{"formula": "Cu2TiO4", "sg": "Fd-3m, No. 227", "case": "at 10 GPa", "xc": "DFT (PBEsol)", "unit-cell edge length a [Å]": 8.205, "D_calc [g cm⁻³]": 5.747, "mean nearest-neighbour distance [Å]": 1.881, "⟨d⟩ from the Cu site to its 6 NNs [Å]": 2.024}
{"formula": "Mg3ZnO4", "sg": "P3m1, No. 156", "case": "-3% biaxial strain in the (11-20) plane", "xc": "DFT (PBEsol)", "unit-cell edge length a [Å]": 3.240, "lattice constant c [Å]": 9.878, "D_calc [g cm⁻³]": 3.625, "mean nearest-neighbour distance [Å]": 1.961, "shortest bond length from O to its first coordination sphere [Å]": 1.953, "d_max from O to its first coordination shell [Å]": 1.993}
{"formula": "TaVSe5", "sg": "I4mm, No. 107", "xc": "DFT (PBEsol)", "unit-cell edge length a [Å]": 6.574, "lattice constant c [Å]": 11.72, "D_calc [g cm⁻³]": 4.109, "mean nearest-neighbour distance [Å]": 2.333, "shortest bond length from Ta to its first coordination sphere [Å]": 2.359, "d_max from Ta to its first coordination shell [Å]": 2.456}
{"formula": "SnTiO2Se", "sg": "Pmm2", "case": "at 20 GPa", "xc": "DFT (PBEsol)", "unit-cell edge length a [Å]": 3.823, "lattice parameter b [Å]": 4.696, "lattice constant c [Å]": 3.827, "D_calc [g cm⁻³]": 6.707, "mean nearest-neighbour distance [Å]": 2.130, "shortest bond length from Se to its first coordination sphere [Å]": 2.427}
{"formula": "NaP2BiSe6", "sg": "P21, No. 4", "xc": "DFT (PBE)", "unit-cell edge length a [Å]": 7.048, "lattice parameter b [Å]": 7.603, "lattice constant c [Å]": 10.03, "D_calc [g cm⁻³]": 4.747, "mean nearest-neighbour distance [Å]": 2.360, "lattice parameter β (conventional cell) [degrees]": 92.59}
{"formula": "Ta2W", "sg": "Fmmm", "xc": "DFT (PBEsol)", "unit-cell edge length a [Å]": 3.221, "lattice parameter b [Å]": 4.614, "lattice constant c [Å]": 13.63, "D_calc [g cm⁻³]": 17.89, "mean nearest-neighbour distance [Å]": 2.750, "shortest bond length from W to its first coordination sphere [Å]": 2.750}
{"formula": "PtCu4", "sg": "Immm, No. 71", "case": "+0.8% biaxial strain in the (001) plane", "xc": "DFT (PBEsol)", "unit-cell edge length a [Å]": 2.685, "lattice parameter b [Å]": 3.549, "lattice constant c [Å]": 12.88, "D_calc [g cm⁻³]": 12.15, "mean nearest-neighbour distance [Å]": 2.501, "shortest bond length from Pt to its first coordination sphere [Å]": 2.605}
{"formula": "MoPt2-type VNi2", "case": "+3% uniaxial strain along [100]", "xc": "DFT (PBEsol)", "unit-cell edge length a [Å]": 2.572, "lattice parameter b [Å]": 3.433, "lattice constant c [Å]": 7.531, "D_calc [g cm⁻³]": 8.407, "mean nearest-neighbour distance [Å]": 2.483, "shortest bond length from V to its first coordination sphere [Å]": 2.487, "lab value": "VNi2 (Immm): a = 2.559, b = 3.549, c = 7.641 Å (diffraction, on the paper's own axes)"}